First-principles data

According to N12, VIrCoGa (F-43m, cubic) has a magnetic moment per atom of 0.50 μ_B/atom.
According to HSE06+D3, hexagonal mercury(II) oxide (+0.75% (10-10) biaxial strain) has a calculated VBM–CBM gap of 2.71 eV. Experimentally, unstrained HgO (Pnma) has a band gap of 1.9 eV (powder).
According to hybrid DFT (HSE06), SrNbNO2 (Ima2, orthorhombic) (15 GPa) has a calculated direct band gap of 2.314 eV. As measured, SrNbNO2 (perovskite, I4/mcm) at ambient pressure has a band gap of 1.8 eV (powder, UV-vis diffuse reflectance spectroscopy).
According to DFT (r2SCAN), H4CoO2F2 (C2/m, monoclinic) has a magnetic moment per atom of 0.33 μ_B/atom.
At the HSE06+D3(BJ) level, ZnS2C2O6F6 (R-3, rhombohedral) shows a calculated VBM–CBM gap of 8.18 eV.
At the MACE-MPA-0 (machine-learned potential) level, CrNi6Si (P4/mmm, tetragonal) (remark: without LO-TO splitting) shows an ω_max(Γ) of 270 cm⁻¹.
At the SevenNet-0 (machine-learned potential) level, Rb2MnFeC6N6 (Fm-3m, cubic) (in the Cs2MnFeC6N6 lattice) shows a shear modulus (VRH average) of 1.74 GPa, a Hill-averaged Young's modulus of 5.18 GPa, a single-crystal elastic constant C11 of 72.15 GPa, a single-crystal elastic constant C12 of 71.72 GPa, a single-crystal elastic constant C44 of 4.83 GPa and a ν_H of 0.488.
According to DD-r2SCANH, Cs2KGaF6 (Fm-3m, cubic) has a calculated VBM–CBM gap of 11.89 eV.
According to MACE-MPA-0 (machine-learned potential), CaB2O4 (I4/m) has a shear modulus (VRH average) of 47.13 GPa, a Hill-averaged Young's modulus of 113.7 GPa, a single-crystal elastic constant C11 of 128.1 GPa, a single-crystal elastic constant C12 of 21.93 GPa, a single-crystal elastic constant C13 of -7.81 GPa and a single-crystal elastic constant C33 of 356.0 GPa.
According to DFT-PBE, Nb2Co3Pb (P63/mmc, hexagonal) has an atomic volume of 14.9 Å^3/atom.
At the DFT-PBEsol level, 18R-zinc sulphide shows a formation energy per atom of -0.81 eV per atom. In the lab, ZnS (phase not stated) shows a formation enthalpy of -1.065 eV/atom (298 K).
At the SevenNet-0 (machine-learned potential) level, K2SnH5F (I4mm, tetragonal) shows a shear modulus (VRH average) of 7.89 GPa, a Hill-averaged Young's modulus of 20.05 GPa, a single-crystal elastic constant C11 of 20.36 GPa, a single-crystal elastic constant C12 of 7.51 GPa, a single-crystal elastic constant C13 of 12.78 GPa and a single-crystal elastic constant C33 of 31.10 GPa.
At the HISS level, Nb3AlN2 (P63/mmc) (-3% biaxial strain in the (0001) plane) shows an electronic density of states near the Fermi level (within about 0.4 eV) of 0.429 states/eV per atom, a strain-induced change in total energy of 5.225 meV per atom and a half-trace of the in-plane stress tensor (compression negative) of -0.955 GPa.
According to WC, TiMnPtIn (F-43m, cubic) (remark: doubtful) has a magnetic moment per atom of 0.66 μ_B/atom.
At the DFT-PBEsol level, Cu3Co4Ru (Cm, monoclinic) shows a volumetric mass density of 9.757 g/cc, an average nearest-neighbor distance ⟨d_NN⟩ of 2.433 Å, a unit-cell parameter a of 16.49 Å, a lattice constant b of 2.495 Å, a c-axis length of 4.388 Å and a cell angle beta (conventional cell) of 96.26 deg.
According to HSE06+D3(BJ), C5H5NO3 (Pnma, orthorhombic) (4 GPa) has a calculated VBM–CBM gap of 4.71 eV.
According to DFT (r2SCAN), Ti5Ir (Cmmm) has a formation energy per atom of -0.36 eV per atom.
According to PET-MAD-S 1.6 (machine-learned potential), In2Au2Sn (P3m1, trigonal) has a frequency of the lowest Γ-point optical mode (negative values denote imaginary frequencies) of 58.22 cm⁻¹.
According to PET-OMat-S (machine-learned potential), HgIn4P4Se (R3m) has a frequency of the lowest Γ-point optical mode (negative values denote imaginary frequencies) of 22.02 cm⁻¹.
At the DFT-PBEsol level, Ta6NbWC4N4 (Fmm2, orthorhombic) (uniaxial [010] strain of +1%) shows an atomic volume of 10.9 Å^3/atom.
According to DFT (r2SCAN), ordered Ba0.5Sr0.5GeSe2 (P2/m, monoclinic) has a m_e* of 0.25 mₑ.
According to vdW-DF2, VZnCd2Pb3 (C2/m, monoclinic) (remark: not the ground state; doubtful: it includes the strain energy of another functional's geometry) has a formation energy per atom of 0.47 eV per atom.
According to r2SCAN+D3(BJ), WTa2S4Se2 (P-6m2, hexagonal) (-4.5% (0001) biaxial strain) has a unit-cell parameter a of 3.165 Å, a c-axis length of 19.38 Å, a volumetric mass density of 8.216 g/cc, an average nearest-neighbor distance ⟨d_NN⟩ of 2.456 Å, a smallest first-neighbour distance of tantalum of 2.429 Å and a maximum first-shell bond length around tantalum of 2.433 Å.
At the DFT-PBEsol level, pyrochlore-type scandium disilicate shows a formation energy per atom of -3.26 eV per atom.
According to PBEsol+DMFT, Ag4TiTe4 (I-42m, tetragonal) has a calculated VBM–CBM gap of 0.96 eV.
According to SCAN+rVV10, SiGe4C3 (I-42m) (+3% biaxial strain in the (100) plane) has a calculated VBM–CBM gap of 0.35 eV.
At the hybrid DFT (HSE06) level, Zr2Pd2InP (I-42d, tetragonal) (+2.25% (100) biaxial strain) shows a calculated VBM–CBM gap of 0.51 eV.
According to DFT-PBEsol, Sc6Cu2ZnAg3 (I4mm, tetragonal) has an electronic density of states near the Fermi level (within about 0.4 eV) of 0.939 states/eV per atom, a shear modulus (VRH average) of 37.96 GPa, a Hill-averaged Young's modulus of 100.2 GPa, a single-crystal elastic constant C11 of 146.7 GPa, a single-crystal elastic constant C12 of 52.09 GPa and a single-crystal elastic constant C13 of 78.13 GPa.
At the DFT (LDA) level, C16H4F6P2Se2 (P-1, triclinic) (6 GPa) shows a hole conductivity effective mass (directional harmonic mean) of 1.362 mₑ.
At the HSE06+D3 level, carbon dioxide (CO2) (Pa-3, cubic) (2 GPa) (remark: doubtful) shows a hole conductivity effective mass (directional harmonic mean) of 3.813 mₑ.
According to hybrid DFT (HSE06), HfNb2Ga4 (Immm, orthorhombic) has a calculated VBM–CBM gap of 0.00 eV.
At the DFT-PBEsol level, InCrBF6 (P1) (spins 120° spiral) shows a magnetic moment per atom of 0.00 μ_B/atom.